First-principles data

AlPO4 [C2]; r2SCAN; average volume per atom: 17.3 Å^3/atom; vs experimental value: AlPO4 (P3121): volume 12.86 Å³/atom (diffraction)
KLaRu2O6 [R32]; r2SCAN; average volume per atom: 12.1 Å^3/atom
CoV2O6 [C2/c]; r²SCAN+U; average volume per atom: 13.3 Å^3/atom; vs experimental value: CoV2O6 (C2): volume 11.12 Å³/atom (diffraction)
YSb [P63/mmc]; r²SCAN+rVV10; average volume per atom: 30.0 Å^3/atom; vs experimental value: YSb (Fm-3m): volume 29.28 Å³/atom (diffraction)
AgBi3S5 [P63/mcm]; r²SCAN+D4; average volume per atom: 21.9 Å^3/atom; vs experimental value: AgBi3S5 (C2/m): volume 24.56 Å³/atom (293 K, diffraction)
PtCuBe2 [Fm-3m]; PBEsol; average volume per atom: 10.4 Å^3/atom
Na2Pd3O4 [Immm]; HSE06; average volume per atom: 12.2 Å^3/atom
Na2FeNbO6 [P21/c]; PBE; average volume per atom: 10.9 Å^3/atom
Sc4Ni4Si7 [I4/mmm]; r2SCAN; average volume per atom: 14.1 Å^3/atom
PaGe3 [Pm-3m]; r2SCAN; average volume per atom: 19.2 Å^3/atom
LaCuO2 [Pnnm]; PBE; average volume per atom: 16.1 Å^3/atom; vs experimental value: LaCuO2 (R-3m): volume 18.10 Å³/atom (diffraction)
KCuFeSe2 [Cccm]; r²SCAN+rVV10; average volume per atom: 21.5 Å^3/atom